DFT results

formula & symmetry & case & theory & cell volume per atom [Å³/atom] & observed \\
\hline
GaAl2Sb3 & Cmc21 & - & r2SCAN & 29.3 & - \\
ordered Mg0.6Zn0.4O & R-3m & - & LDA & 9.2 & - \\
W5Mo & P4/mmm & - & HSE06 & 15.8 & - \\
ScPt2Al & P63/mmc & - & PBEsol & 16.7 & - \\
In2GaAlN4 & I-4 & - & AM05 & 13.2 & - \\
ordered ZnSe0.5Te0.5 & P3m1 & - & r2SCAN+rVV10+SOC & 25.3 & - \\
Ca4Pt2FeNiN2 & I4/mmm & (001) biaxial strain, ε = -1.6% & PBEsol & 16.4 & - \\
strontium monoxide (SrO) & P63/mmc & - & PBEsol & 16.5 & SrO (Fm-3m): volume = 17.19 Å³/atom (298 K, diffraction) \\
ScNb3Zr2 & P-62m & - & PET-OMat-S (machine-learned potential) & 20.8 & - \\
Al6As5Sb & P3m1 & (0001) biaxial strain, ε = -3% & GFN1-xTB (tight binding) & 21.4 & - \\
KAuBr2 & P63/mmc & - & MS0 & 45.1 & - \\
tetragonal strontium hafnium oxide & - & (001) biaxial strain, ε = +2% & rMS-RPBEl & 14.4 & - \\
ZrAuZn4 & P6/mmm & - & LDA & 15.1 & - \\
ordered Ta0.5Nb0.5Bi & Pmm2 & (010) biaxial strain, ε = +2% & rev-vdW-DF2 & 23.9 & - \\
hexagonal gallium monotelluride & P63/mmc & - & rVV10 & 31.7 & GaTe (C2/m): volume = 29.94 Å³/atom (diffraction) \\
Zr2GaSb3 & P-4m2 & - & r2SCAN-L & 22.7 & - \\